First-principles data

HgN4H8Cl2 [C2/m] / DD-r2SCANH / calculated Eg: 5.86 eV
MoRuCoAl [Pmmm], using the TaRuCoAl cell parameters / HSEsol / calculated Eg: 0.00 eV
BaSr2Mg3O6 [C2] / B3LYP / calculated Eg: 5.07 eV
EuCo4P3 [P4/mmm] / HSE / calculated Eg: 0.00 eV
Mo4AlGeC2 [P-6m2], +1.2% biaxial strain parallel to (10-10) / r2SCAN+rVV10 / calculated Eg: 0.00 eV
HfSn2S2Se4 [P3m1] / HSE06+D3(BJ) / calculated Eg: 1.28 eV
Sc3AsSeS [Imm2] / r²SCAN / calculated Eg: 0.00 eV
Ti6O [P-31m], -1% strain applied along the [0001] axis / optB86b-vdW / calculated Eg: 0.00 eV
Cd6STeSe4 [C2/m] / revTPSS / calculated Eg: 0.00 eV
3R-GaSe, pressurized to 4.5 GPa / DD-r2SCANH / calculated Eg: 1.61 eV [experimental value: GaSe (R3m) at ambient pressure: band gap = 2.0 eV]
C13H17Cl2N5O2Pt [P-1] / M05-2X / calculated Eg: 5.82 eV
Ga7AlTe3Se5 [P3m1], +0.75% biaxial strain parallel to (0001) / r2SCAN+D3(BJ) / calculated Eg: 0.85 eV